- KTl2Li3I3Br3 [Cm]: PBE hole mass (harmonic mean over directions) 0.856 m_e
- Co₂Ag₂Al₃ [Cm], (010) slab, 5.7 Å thick layer: PBE calculated band gap 0.00 eV
- Zr₂Co₂PSb [R3m], (112̄0) slab, 8.3 Å thick layer: PBEsol (remark: doubtful: it includes the strain energy of another functional's geometry) surface energy 2.02 J/m2
- Au [Fm3̄m], (111) slab, 14.1 Å thick layer: PBE+D3 density of states within about 0.2 eV of the Fermi level 0.297 states/eV per atom
- K₄Cl₃Br [R3̄m], neutral vacant Br site (Va_Br), +1% biaxial strain in the (0001) plane (cubic {111}), 32-atom supercell: PBE (remark: doubtful) net spin moment of the cell 0.959 μB
- silver subfluoride (Ag2F) [P-3m1]: PBEsol volume 14.3 Å³/atom; vs experiment: volume = 14.56 Å³/atom (diffraction)
- TaSn₂S₅Se, two-dimensional structure: PBE density of states within about 0.4 eV of the Fermi level 0.207 states/eV per atom
- Sn₂Ge₂SSe₃ [Pm], two-dimensional structure, 1-layer: PW91 (remark: doubtful) ionization energy 4.13 eV
- L12 ScAl₃, neutral vacant Sc site (Va_Sc), simulation box of 32 atoms: PBEsol density of states within about 0.4 eV of the Fermi level 0.349 states/eV per atom
- AgSe [F-43m], neutral Se vacancy, 32-atom cell: PBEsol density of states within about 0.4 eV of the Fermi level 0.747 states/eV per atom
- AlIn₂Ga₃P₆ [Cm]: HSE06 (remark: doubtful: it includes the strain energy of another functional's geometry) energy of mixing from InGaP2 and AlGaP2 in the Cm structure 1.967 meV/atom
- MgTaN₂, (110) slab, approx. thickness: 9 Å, orientation: {100} (parent cubic basis), substitution: Ca for outermost Mg: PBEsol density of states within about 0.2 eV of the Fermi level 0.336 states/eV per atom
- YSc₆N₇ [R3̄m], O incorporated on the N sublattice (O_N) (site 4 of 4), 4.76% O doping: r2SCAN density of states within about 0.4 eV of the Fermi level 0.071 states/eV per atom
- TiWAgCu2 [I4mm], (110) surface, 7.7 Å film: PBEsol calculated band gap 0.00 eV
- zinc blende CuCl, (110) slab, 5.6 Å thick layer: LDA (remark: doubtful: it includes the strain energy of another functional's geometry) surface energy 0.13 J/m2
- TiAg₃ [Imm2]: PBE mean distance from Ag to its 12 nearest neighbours 2.923 Å